First-principles data

formula & space group & system & experiment & method & remark & result \\
\hline
SnGe & P$\bar{6}$m2, #187 & (11$\bar{2}$0) in-plane biaxial strain of +1% & - & DFT-PBEsol & - & N(E) within ~0.2 eV of E$_F$ 0.058 states/eV per atom; strain energy 1.810 meV/atom; ⟨σ$_∥$⟩ (tension positive) 1.100 GPa \\
HgInGaSe$_4$ & Aem2, #39 & under an applied pressure of 0.5 GPa & - & DFT-PBEsol & - & average volume per atom 26.1 Å3/atom \\
PdCdIn$_8$ & C222, #21 & - & - & DFT-PBEsol & - & average volume per atom 24.5 Å3/atom \\
cubic BaZrO$_3$ & Pm$\bar{3}$m, #221 & - & smallest direct gap = 4.86 eV (cubic perovskite, UV-visible transmittance) & GW (G₀W₀@PBE) & - & calculated E$_g$ (direct) 4.769 eV \\
Pt$_2$Ni$_2$GeSi$_3$ & Pm, #6 & ε$_{biax}$ = -2.4% in the (010) plane, all other strains zero & - & PET-OMat-S (machine-learned potential) & - & strain energy 18.28 meV/atom; ⟨σ$_∥$⟩ (tension positive) -9.140 GPa \\
GaCdInO$_4$ & R3m, #160 & under an applied pressure of 7.5 GPa & - & DFT-PBEsol & without LO-TO splitting & ω$_{max}$(Γ) 643 cm⁻¹ \\
Mo2VReS8 & Pmm2 & -1.2% biaxial strain in the (010) plane & - & r²SCAN+D3(BJ) & - & unit-cell parameter a 3.145 angstrom; b lattice parameter 11.92 angstrom; lattice parameter c 5.423 angstrom; volumetric mass density 5.601 g/cm³; nearest-neighbor distance averaged over all atoms 2.359 angstrom; minimum distance from Mo to its nearest neighbors 2.373 angstrom \\
Pt3Au2CuSn6 & P-3m1 & - & - & revPBE & - & N(E) within ~0.4 eV of E$_F$ 0.436 states/eV per atom \\